Calculated properties

| crystal | space group | system | functional | volume per atom [A^3/atom] | experiment |
|---|---|---|---|---|---|
| A15 Cr$_3$Si | - | - | MACE-MPA-0 (machine-learned potential) | 11.4 | volume 11.81 Å³/atom (diffraction) |
| ScCu$_2$GaO$_4$ | P$\bar{3}$m1, #164 | -1.5% equibiaxial strain in (0001) | PBE | 11.9 | - |
| ordered Zr$_{0.5}$Ti$_{0.5}$Si$_2$ | Amm2, #38 | - | PET-OMAD-S (machine-learned potential) | 15.1 | - |
| Mg$_2$CdZn$_2$Te$_5$ | Imm2, #44 | -0.75% equibiaxial strain in (010) | PET-MAD-S 1.6+D3(BJ) (machine-learned potential) | 30.9 | - |
| Ga$_3$PSb$_2$ | P3m1, #156 | under an applied pressure of 4.5 GPa | r2SCAN+D3(BJ) | 24.0 | - |
| In$_2$AlSb$_3$ | P3m1, #156 | +2% uniaxial strain parallel to [11$\bar{2}$0] | LDA | 31.7 | - |
| Ba2ZnS3 | Pnma | -0.5% biaxial strain in the (001) plane | WC | 25.6 | unstrained Ba2ZnS3 (Pnma): volume 26.74 Å³/atom (diffraction) |
| bcc Ag | - | - | rSCAN | 17.4 | Ag (Fm-3m): volume 17.05 Å³/atom (293 K, diffraction) |
| spinel MgGa$_2$O$_4$ | - | -1% equibiaxial strain in (001) | PET-OMAD-S (machine-learned potential) | 10.4 | - |
| anatase-type SnO$_2$ | I4$_1$/amd, #141 | +2.4% equibiaxial strain in (001) | revPBE+D3(BJ) | 14.3 | unstrained SnO2 (P42/mnm): volume 11.92 Å³/atom (diffraction) |
| SnSi$_2$O$_6$ | C222, #21 | - | LDA | 15.8 | - |
| CuFeF$_4$ | Cmmm, #65 | - | PBEsol | 11.7 | - |